DFT results

## D022 VAl₃ in I4/mmm
WC results
near-Fermi-level density of states (DOS, window half-width ≈ 0.2 eV): 0.207 states/eV per atom
⟨vF⟩: 2.153 10⁵ m/s

## TiSe₂ in I4₁/amd
GGA-PBEsol results
minimum optical phonon frequency ω_min at the Γ point (imaginary modes negative): 53.89 cm^-1

## TiCuAl in P3m1
EAM (force field) results
second-order elastic constant C44: 28.69 GPa
ν (Hill average): 0.336
polycrystalline longitudinal elastic wave velocity vl: 5.229 km/s
speed of sound (shear waves, polycrystal): 2.600 km/s
Debye temperature from elastic constants: 346.7 K

## fluorite CeO₂
r²SCAN results
remark: doubtful
electron effective mass m*: 3.27 m_e

## Li₂ZrN₂ in P3̄m1, +1.6% biaxial strain in the (0001) plane
GW (G₀W₀@PBEsol) results
calculated energy band gap: 2.77 eV

## bcc Mo
AM05 results
volume per atom: 15.3 Å^3/atom
experiment: volume 15.58 Å³/atom (diffraction)

## BeCdSSe in P3m1
optB86b-vdW results
K0: 61 GPa

## NbN in P6̄2m
WC results
near-Fermi-level density of states (DOS, window half-width ≈ 0.2 eV): 0.144 states/eV per atom

## CsBr in Pm3̄m, on the lattice of CsCl
AM05 results
K0: 26 GPa
experiment: unstrained CsBr (cubic, Pm-3m): bulk modulus 15.6 GPa (single crystal, 298 K, from single-crystal elastic constants)

## cubic ZnSe, -1.5% biaxial strain in the (001) plane
Stillinger-Weber (force field) results
volume per atom: 22.4 Å^3/atom
experiment: unstrained ZnSe (F-43m): volume 22.76 Å³/atom (diffraction)

## L12 Ag₃In, -1% biaxial strain in the (001) plane
r²SCAN results
remark: doubtful: the k-mesh, or the interpolation on it, may be too coarse
minimum optical phonon frequency ω_min at the Γ point (imaginary modes negative): 84.28 cm^-1

## CuAu-ordered Ga₀.₅Al₀.₅As in P4̄m2, -2.4% uniaxial strain along [001]
HSE06@PBE results
calculated energy band gap: 1.68 eV